PET-MAD-S 1.6 (machine-learned potential) gives monoclinic Ta5Pt in C2/m a cell volume per atom of 17.4 Å^3/atom.
r2SCAN meta-GGA gives tetragonal Sr4La2AlInO2 in I4/mmm a crystallographic density D_x of 4.925 g/cm3, a nearest-neighbor distance averaged over all atoms of 2.776 Å, an a-axis length of 7.240 Å, a length of lattice vector c of 10.32 Å and a Sr-site bond length averaged over the 2 nearest neighbours of 2.560 Å.
GGA-PBEsol gives tetragonal Ti3Pt3Ge2Sn in I-4m2 a Debye temperature from elastic constants of 316.9 K.
HSE06 hybrid DFT predicts that CuAgZnSiSe4 in I-4 has a highest phonon frequency at q = 0 for the cell used in the calculation of 415.2 cm⁻¹, an excess enthalpy over a mechanical mixture of I-42m Cu2ZnSiSe4 and I-42m Ag2ZnSiSe4 of 8.719 meV per atom and a reciprocal of the direction-averaged inverse hole effective mass of 0.359 m0.
DFT-LDA predicts that cubic Mg2NiAu in Fm-3m (lattice fixed to that of Mg2NiCu) has a magnetization M of 0.00 μB per atom.
DFT-LDA predicts that monoclinic Ta2Nb2Pt in Cm (remark: doubtful: it includes the strain energy of another functional's geometry) has an excess enthalpy over a mechanical mixture of I4/m Ta4Pt and I4/m Nb4Pt of -2.091 meV per atom.
DFT-LDA gives orthorhombic ZnCd3O4 in Pmmm (remark: doubtful: it includes the strain energy of another functional's geometry) a ΔE_f of -1.20 eV per atom.
HSE06 hybrid DFT gives orthorhombic calcium trisulfide in Aea2 (biaxially strained by -2.25% in the (001) plane) a theoretical direct gap E_g,dir of 1.965 eV.
GGA-PBEsol gives rock-salt lead(II) telluride a cell volume per atom of 33.4 Å^3/atom. In the lab, it shows a volume of 33.36 Å³/atom (120 K, diffraction).
r2SCAN+D3(BJ)-ATM gives rhombohedral Hf2In2N in R-3m (lattice fixed to that of Ti2In2N) a theoretical E_g of 0.00 eV.
AM05 predicts that trigonal Co2Zn2Ge in P-3m1 (remark: doubtful: the average over energy may be far from the value at the Fermi level itself, and can even change the other way) has a near-Fermi-level density of states (DOS, window half-width ≈ 0.2 eV) of 0.615 states/eV per atom.
GGA-PBEsol gives trigonal SrGaAs in P3m1 a ΔE_f of -0.72 eV per atom.
HSE12s gives tetragonal LaRuSn in P4/nmm a lowest q = 0 optical phonon frequency ν_opt (minus sign if imaginary) of 83.23 cm⁻¹.
HSE06 hybrid DFT predicts that hexagonal AuGa in P63/mmc (lattice fixed to that of AuSn) (remark: without LO-TO splitting) has a top zone-centre optical mode of 139 cm⁻¹.
GGA-PBEsol gives orthorhombic Mo2TaNbC4 in Pmm2 (lattice fixed to that of Ti2TaNbC4) a nearest-neighbor distance averaged over all atoms of 2.177 Å and a Mo-site bond length averaged over the 6 nearest neighbours of 2.181 Å.
r2SCAN meta-GGA predicts that TiMoGeC3 in P3m1 (-0.8% biaxial strain in the (0001) plane) has an a-axis length of 3.318 Å, a length of lattice vector c of 15.78 Å, a crystallographic density D_x of 5.573 g/cm3, a nearest-neighbor distance averaged over all atoms of 1.999 Å, a shortest bond length from Ge to its first coordination sphere of 1.992 Å and a maximum first-shell bond length around germanium of 2.081 Å.
GGA-PBEsol gives YAlO3 in Pnma (+2.4% uniaxial strain along [100]) (remark: without LO-TO splitting) a top zone-centre optical mode of 702 cm⁻¹.
rVV10 gives trigonal ZrTiVS6 in P3m1 (lattice fixed to that of ZrTiSnS6) (remark: without LO-TO splitting) a top zone-centre optical mode of 335 cm⁻¹.
HSE06 hybrid DFT gives tetragonal LaCo2Ga2 in I4/mmm (remark: without LO-TO splitting) a top zone-centre optical mode of 293 cm⁻¹.
GGA-PBEsol predicts that Ga5PAs4 in I-4m2 has an elastic modulus C13 of 51.28 GPa, an elastic modulus C33 of 113.9 GPa, an elastic modulus C44 of 56.92 GPa, a Poisson's ratio (Voigt–Reuss–Hill average) of 0.242, a Vickers hardness (empirical model) of 6.802 GPa and a polycrystalline P-wave velocity of 5.093 km/s.
PET-OMat-S (machine-learned potential) gives RbAlPH in P63mc a bulk modulus of 35 GPa.
PET-OMAD-S (machine-learned potential) gives rhombohedral ZnCd4S2Se3 in R3m (remark: without LO-TO splitting) a top zone-centre optical mode of 292 cm⁻¹.
r2SCAN meta-GGA predicts that orthorhombic CoNiAgCu in Pmm2 (remark: without LO-TO splitting) has a top zone-centre optical mode of 263 cm⁻¹.
GW (G0W0@r2SCAN) predicts that GaNbO4 in P21212 (on the lattice of AlNbO4) has a theoretical direct gap E_g,dir of 3.800 eV.
r2SCAN meta-GGA gives LaCuTe2 in Pmma a cell volume per atom of 33.4 Å^3/atom.
PBEsol+DMFT gives rhombohedral Ba3NiO4 in R-3c (uniaxial strain ε = -1.2% along [11-20]) a maximum dynamically screened moment of a d shell in the paramagnetic state of 1.883 μB and a largest equal-time local magnetic moment of any d shell of 1.928 μB.
GGA-PBEsol gives tetragonal NbPdAl in I4mm (lattice fixed to that of NbPdGa) a near-Fermi-level density of states (DOS, window half-width ≈ 0.2 eV) of 0.344 states/eV per atom, a Fermi velocity averaged over the Fermi surface of 5.110 10⁵ m/s, an intraband plasma frequency ω_p (isotropic average) of 4.244 eV, a ħω_p,ab of 4.498 eV, a ħω_p,c of 3.685 eV and an orientationally averaged ρλ figure of merit of 16.04 10⁻¹⁶ Ω m².
HSE06 hybrid DFT gives monoclinic TlMgCuS2 in P2/c (1.5 GPa) a theoretical E_g of 2.53 eV.
r2SCAN meta-GGA predicts that cubic barium dioxide in Fm-3m (remark: doubtful: a missing or small moment may come from starting with too little spin, or none) has a ΔE_f of -1.06 eV per atom. In experiments on BaO2 (I4/mmm), the formation enthalpy is -634.3 kJ/mol, or -2.191 eV/atom (single crystal, 298 K).
rMS-RPBEl predicts that orthorhombic Sr2PtZn in Amm2 has a ΔE_f of -0.51 eV per atom.
HSE06 hybrid DFT gives tetragonal ScZrTi2Sb2 in I4mm a theoretical E_g of 0.00 eV.
HSE06 hybrid DFT gives orthorhombic Rb3Au2I in Immm a highest phonon frequency at q = 0 for the cell used in the calculation of 84.04 cm⁻¹.